When hexagonal Ge2Sb2Te5 (space group P-3m1) is calculated with rev-vdW-DF2 (remark: doubtful: the k-points may have missed a band edge, or a crossing of bands), the theoretical band gap is 0.24 eV. As measured, Ge2Sb2Te5 (P-3m1) has an optical gap of 0.5 eV (hexagonal). We ran DFT (PBEsol) on Mo2CuNiAl8 (space group P4/mmm) (-3.6% biaxial strain in the (100) plane, other dimensions held) and found that its theoretical band gap is 0.00 eV. We ran DFT (PBE) on Cu8O3S (space group P-42m) and found that its theoretical band gap is 0.73 eV. When Mn3SnN (space group R-3m) (+0.8% biaxial strain in the (0001) plane) is calculated with DFT-LDA, the theoretical band gap is 0.00 eV. We ran AM05 on half-Heusler TiFeSb and found that its theoretical band gap is 0.00 eV. When Na4HgTl3 (space group P-4m2) is calculated with DFT (PBE), the theoretical band gap is 0.00 eV. We ran HSE06@PBE on cubic BaZrO3 (space group Pm-3m) (+4.5% biaxial strain in the (001) plane, other dimensions held) and found that its theoretical band gap is 4.62 eV. As measured, unstrained BaZrO3 (Pm-3m) has a band gap of 5.1 eV (powder, UV-vis diffuse reflectance). When a sheet of Sb1 Sc1 Se1 Te2 (ε_biax = +1.2% in plane) is calculated with revPBE, the theoretical band gap is 0.80 eV. When VTiCN (space group P4/mmm) is calculated with DFT (PBEsol), the theoretical band gap is 0.00 eV. When S1 Sn1 Te1 (space group R3m, No. 160) (in the MoSTe lattice) is calculated with PBE+D3(BJ), the theoretical band gap is 0.00 eV. We ran GW (G0W0 from PBE) on cubic BaTiO3 (space group Pm-3m) and found that its theoretical band gap is 3.05 eV. As measured, BaTiO3 (Pm-3m) has a band gap of 3.41 eV (thermal gap from high-temperature equilibrium conductivity (above 600 C), conductivity minimum vs PO2). We ran HSE06@PBE on Ba1 O2 Sr1 (space group P4/mmm, No. 123) and found that its theoretical band gap is 3.70 eV.